formula; symmetry; system; functional; remark; result; lab value
NaLaRh2O6; Pmn21; (001) surface; DFT (r2SCAN); -; surface formation energy 1.33 J/m²; -
tetragonal Be2GeO4; I-42m; -; hybrid DFT (HSE06); -; theoretical electronic band gap 6.22 eV; -
orthorhombic Zn2CoMn9N12; Fmmm; -; DFT (r2SCAN); -; "shear modulus 125 GPa; elastic modulus (E) 319 GPa"; -
PbPtO2; Cmcm; -; Meep, on r²SCAN with the gap of HSE06; -; "wire-grid polarizer extinction ratio at 248 nm 32.1 dB; transmittance of the wire-grid polariser at a wavelength of 248 nm 45 %"; -
monoclinic Cs2Nd2(SeO3)(TeO3)I4; Pm; -; hybrid DFT (HSE06); 4f moments left out; magnetization M 0.00 μB per atom; -
Ruddlesden-Popper Rb2CdCl4; -; -; r²SCAN+rVV10; -; formation energy from the elements -1.94 eV atom⁻¹; -
tetragonal ThIr2CdBi2; P-4m2; -; r²SCAN+rVV10; -; formation energy from the elements -0.32 eV atom⁻¹; -
hexagonal TaC; P6_3/mmc; -; r²SCAN+rVV10; -; "shear modulus 234 GPa; elastic modulus (E) 570 GPa"; TaC (Fm-3m): shear modulus = 216 GPa (room-temperature experiment of Brown et al. 1966), Young's modulus = 487 GPa (nanoindentation)